Computed values

| compound | symmetry | system | functional | remark | result | experimental value |
|---|---|---|---|---|---|---|
| rhombohedral TiRhCoGe | R3m | - | GGA-PBEsol | - | maximum site-projected spin moment 1.158 μB | - |
| tetragonal Cr2TeO6 | P42/mnm | ferromagnetic (100) planes stacked antiferromagnetically | GGA-PBEsol | - | maximum site-projected spin moment 2.558 μB; energy relative to the FM-initialized state -42.51 meV per Cr atom | Cr2TeO6 (P42/mnm): ordered moment = 2.45 μB (powder, for Cr, 4.2 K, neutron diffraction) |
| orthorhombic Li3NpO4 | Fmmm | - | PBEsol+U | - | maximum site-projected spin moment 2.345 μB | - |
| trigonal Sr3NbFe2O9 | P-3m1 | - | GGA-PBEsol | doubtful: differences from other cells or methods may come from unequal k-meshes, smearings or other settings | maximum site-projected spin moment 2.728 μB | - |
| rhombohedral GaCoF6 | R-3 | keeping the CrCoF6 lattice | HSE | - | maximum site-projected spin moment 3.345 μB | - |
| triclinic Cu3As2O8 | P-1 | -0.75% [100] uniaxial strain | r²SCAN | not the ground state | maximum site-projected spin moment 0.724 μB; elastic strain energy 0.189 meV atom⁻¹; uniaxial tensile stress (negative in compression) -0.664 GPa | - |
| cubic HfMnIrGe | F-43m | keeping the TiMnIrGe lattice | LDA (VWN) | - | maximum site-projected spin moment 0.000 μB | - |
| rhombohedral NaFeSb2O6 | R3 | - | HSE | not the ground state | maximum site-projected spin moment 4.174 μB | - |
| triclinic Co2TlO3 | P-1 | - | PBE+U | - | maximum site-projected spin moment 2.710 μB | - |
| tetragonal Rb2MoOCl5 | I4mm | -1% biaxial strain parallel to (110) | OFR2 | - | maximum site-projected spin moment 0.832 μB | - |
| γ-MnS | P63mc | at 4.5 GPa | HSE12s | not the ground state | maximum site-projected spin moment 4.541 μB | MnS (wurtzite, P63mc) at ambient pressure: ordered moment = 5 μB (for Mn) |
| monoclinic Na2AlFeO4 | P2/m | - | HSE | - | maximum site-projected spin moment 4.199 μB | - |
| trigonal CaInVF6 | P312 | - | HSE | - | maximum site-projected spin moment 1.867 μB | - |
| Y2CoAgO6 | R-3 | - | GGA-PBEsol | doubtful | maximum site-projected spin moment 0.882 μB | - |
| CaMn3SiGe3O12 | R-3 | - | PBE0 | not the ground state | maximum site-projected spin moment 4.596 μB | - |
| CsErS2 | P63/mmc | - | HSE | not the ground state | maximum site-projected spin moment 2.858 μB | - |
| hexagonal AgCuFe2O4 | P-6m2 | - | SCAN+rVV10 | - | maximum site-projected spin moment 4.126 μB | - |
| rhombohedral RuGaCl6 | R-3 | - | HSE03 | - | maximum site-projected spin moment 0.850 μB | - |
| Sr2CrTaO6 | P4/mbm | spins ferromagnetic | r²SCAN | - | maximum site-projected spin moment 2.750 μB | - |
| rhombohedral oxygen | R-3m | under 1.5 GPa pressure | rev-vdW-DF2 | - | maximum site-projected spin moment 0.813 μB; median optical transition energy E_med 13.67 eV | - |
| monoclinic V4Cd5O12 | C2/c | - | mBEEF | - | maximum site-projected spin moment 1.894 μB | - |
| C8H28F6N2O4V2 | P-1 | at 1 GPa | r2SCAN+D3(BJ) | - | maximum site-projected spin moment 0.792 μB | - |
| rhodochrosite (manganous carbonate) | R-3c | uniaxial strain ∥ [0001]: +2%, transverse dimensions constant | mBJ | - | maximum site-projected spin moment 4.606 μB | unstrained MnCO3 (calcite, R-3c): ordered moment = 5 μB (for Mn) |
| tetragonal Tl2MnSiS4 | I-42m | - | r2SCAN+rVV10 | - | maximum site-projected spin moment 4.369 μB | - |
| ilmenite nickel titanium trioxide | - | under 12 GPa pressure | LDA | - | maximum site-projected spin moment 1.467 μB | NiTiO3 (trigonal, R-3) at ambient pressure: ordered moment = 2.2 μB (for Ni, 4.2 K) |
| orthorhombic Cs2Ag3FeO4 | Ibam | - | r²SCAN | - | maximum site-projected spin moment 3.910 μB | - |
| tetragonal MnBeSe2 | I-42d | keeping the MgBeSe2 lattice | BEEF-vdW | - | maximum site-projected spin moment 4.352 μB | - |
| tetragonal Sn2MnTe2F2 | P-4m2 | - | GGA-PBEsol | - | maximum site-projected spin moment 3.950 μB | - |
| orthorhombic vanadium(IV) sulfide | Fmm2 | - | HSE06+D3(BJ) | - | maximum site-projected spin moment 1.128 μB | - |
| monoclinic Ca2MnS3 | C2/m | under 4 GPa pressure | GGA-PBEsol | - | maximum site-projected spin moment 4.140 μB | - |
| trigonal NbVI6 | P-31m | - | HSE06+D3(BJ) | - | maximum site-projected spin moment 2.552 μB | - |
| tetragonal manganese(II) molybdate | P4/nbm | - | GGA-PBEsol | not the ground state | maximum site-projected spin moment 4.381 μB; median optical transition energy E_med 3.938 eV | - |